Simulation summary

Compound  Symmetry  Case  Theory  Remark  Volume [Å³ per atom]  observed
CdZnSeTe  R3m  -  LDA  -  26.8  -
ω-titanium  -  under an applied pressure of 4 GPa  PET-OMat-S (machine-learned potential)  -  16.5  Ti (P63/mmc) at ambient pressure: volume = 17.66 Å³/atom (diffraction)
marcasite-type ruthenium diantimonide  Pnnm  -  PET-MAD-S 1.6 (machine-learned potential)  -  21.6  volume = 21.05 Å³/atom (diffraction)
rock-salt PbSe  Fm-3m  +2.25% biaxial strain in the (001) plane  GFN1-xTB (tight binding)  -  27.1  unstrained PbSe (Fm-3m): volume = 28.45 Å³/atom (120 K, diffraction)
Ag3VSe4  I-43m  -  PET-MAD-S 1.6 (machine-learned potential)  -  21.3  -
zinc-blende GaAs  F-43m  at 2 GPa  PBE  -  23.3  GaAs (F-43m) at ambient pressure: volume = 22.59 Å³/atom (diffraction)
fluorite-type lanthanum dihydride  -  -  r2SCAN  -  15.2  volume = 15.09 Å³/atom (diffraction)
nickel diselenide (NiSe2)  Pa-3  -  PBEsol  -  16.5  volume = 17.67 Å³/atom (diffraction)
MgZn2O3  I-4m2  -  LDA  -  11.6  -
rock-salt lithium chloride  -  -  PBEsol  -  16.2  volume = 17.00 Å³/atom (diffraction)
α-cesium chloride  Pm-3m  under an applied pressure of 1.5 GPa  PET-OMAD-S (machine-learned potential)  -  31.3  CsCl (Pm-3m) at ambient pressure: volume = 34.84 Å³/atom (diffraction)
La2C  R-3m  -  PET-OMAD-S (machine-learned potential)  doubtful: it relaxed to a cell whose proportions differ from the given one's by over 8%  26.0  -
A15 Ta3Au  Pm-3n  -  PBEsol  -  17.3  volume = 17.78 Å³/atom (diffraction)
B1 strontium sulphide  -  +1.2% uniaxial strain parallel to [111]  LDA  -  25.9  unstrained SrS (Fm-3m): volume = 27.26 Å³/atom (diffraction)
niobium metal (Nb)  Im-3m  -  r2SCAN  -  18.0  volume = 17.98 Å³/atom (diffraction)
AlBP2  R3m  -1% (11-20) biaxial strain  PBE  -  16.2  -
Mo3Al  Pm-3m  -  PET-OMat-S (machine-learned potential)  -  15.5  -
cubic titanium monocarbide  -  -0.5% uniaxial strain parallel to [111]  PBEsol  -  9.9  unstrained TiC (Fm-3m): volume = 10.13 Å³/atom (diffraction)
rock-salt scandium arsenide  Fm-3m  under an applied pressure of 8 GPa  PW91  -  19.1  ScAs (Fm-3m) at ambient pressure: volume = 20.39 Å³/atom (diffraction)
wurtzite AlP  P63mc  -  PBEsol  -  20.5  -
TaNbC2  P4/mmm  -  PET-MAD-S 1.6 (machine-learned potential)  -  11.2  -
O3-NaScO2  R-3m  -  PBEsol  -  11.6  volume = 11.77 Å³/atom (diffraction)
hexagonal La2O2S  P-3m1  +3% biaxial strain in the (0001) plane  PET-OMAD-S+D3(BJ) (machine-learned potential)  -  19.7  unstrained La2O2S (P-3m1): volume = 19.70 Å³/atom (diffraction)
MgZn2S3  I-4m2  -  PET-OMat-S (machine-learned potential)  -  21.1  -
rock-salt strontium selenide  Fm-3m  -  PBEsol  -  29.8  volume = 30.23 Å³/atom (diffraction)
caesium hexafluorobromate (CsBrF6)  R-3  -  PW91  -  18.8  volume = 17.48 Å³/atom (diffraction)
rock-salt magnesium sulphide  Fm-3m  +1% (001) biaxial strain  RPBE  -  18.6  unstrained MgS (Fm-3m): volume = 17.61 Å³/atom (diffraction)
BaSrCd4As4  C2/m  -  PBE  -  27.4  -
fluorite-type CoSi2  Fm-3m  -  PBE  -  12.8  volume = 12.87 Å³/atom (diffraction)
YCdPb  F-43m  -  PBEsol  -  27.9  -
zinc-blende gallium antimonide  F-43m  under an applied pressure of 2 GPa  r2SCAN+SOC  -  27.9  -
hcp zirconium  -  -  r2SCAN  -  23.5  volume = 23.28 Å³/atom (diffraction)